[r2SCAN+rVV10] Zr3Cd (Pm-3m): volume = 21.8 Å^3/atom
[r2SCAN] Y2Mg4Ga2Si (Pm, monoclinic): volume = 21.4 Å^3/atom
[r2SCAN] Cu2NiSn3S8 (R-3m, rhombohedral): volume = 19.6 Å^3/atom
[r2SCAN] calcium carbonate (P2_1/m, monoclinic): volume = 11.6 Å^3/atom [measured: CaCO3 (R-3c): volume = 12.20 Å³/atom (diffraction)]
[r2SCAN] GdPdP (Pnma): volume = 18.4 Å^3/atom
[r2SCAN] TiGeSb (P4/nmm, tetragonal): volume = 18.8 Å^3/atom [measured: volume = 18.76 Å³/atom (295 K, diffraction)]
[r2SCAN] BaSi3 (I4/mmm, tetragonal), spin polarisation off: volume = 22.3 Å^3/atom
[r2SCAN+rVV10] Cs3KFeSe3 (P31c, trigonal): volume = 37.8 Å^3/atom
[r2SCAN+U] Na4Fe5O10 (C2/m, monoclinic): volume = 11.1 Å^3/atom
[PBE] Ac2CdTe4 (Fd-3m, cubic): volume = 42.9 Å^3/atom
[r2SCAN] LiCuIn2Se4 (I-4, tetragonal): volume = 25.3 Å^3/atom
[r2SCAN] EuMo2Al4 (I4/mmm): volume = 17.6 Å^3/atom
[r2SCAN] Ca2Fe(CN)2 (C2/m): volume = 14.5 Å^3/atom
[HSEsol] ordered Cd0.25Zn0.75Te (Pm, monoclinic): volume = 29.4 Å^3/atom
[r2SCAN] Ti2MnCo2Sb3 (P3m1, trigonal): volume = 18.4 Å^3/atom
[r2SCAN+rVV10] TiMnRuIr (F-43m, cubic): volume = 14.1 Å^3/atom